Computed values

We ran PBEsol on LaY2TaO7 (Cmcm) (remark: doubtful: the cell and its end members may not have kept one structure) and found that its ΔE_mix vs. Cmcm La₃TaO₇ and Cmcm Y₃TaO₇ is -31.35 meV atom⁻¹. We ran MACE-MPA-0 (machine-learned potential) on a Pb substitutional on In (PbIn) in a sheet of indium gallium selenide (InGaSe₂) (1 in 8) and found that its substitution energy E_sub is 0.85 eV. We ran PBEsol on a Te substitutional on Sb (TeSb) in Ga₃PAsSb (No. 156) (11.1% Te) and found that its cell length a is 4.062 angstrom, its c is 9.995 angstrom, its mean distance between the dopant and its 4 nearest neighbours is 2.673 angstrom and its ΔV_atom/V_atom is 0.531 %. When a sheet of Hf3S2Se2Te2 (C2/m) (1 layer) is calculated with rev-vdW-DF2, the conduction band minimum below the vacuum level is 5.05 eV. We ran PW91 on the (10-10) surface of hexagonal NiSe (P63/mmc) (9.4 Å film) and found that its work function is 5.00 eV. We ran PBEsol on orthorhombic LaScO₃ (1 0 0) (8.7 Å film) and found that its surface formation energy is 1.16 J/m². Experimentally, CdS (phase not stated) has an ionisation energy of 6.7 eV (single crystal, (110) face, 1x1 surface). When zinc-blende CdS (1 1 0) (No. 216) (18.6 Å film) is calculated with PBE, the ionization energy is 5.97 eV. When SnTe (Fm-3m) is measured, the volume is 31.55 Å³/atom (diffraction). We ran LDA on rock-salt SnTe (No. 225) and found that its mean atomic volume is 30.8 A^3/atom.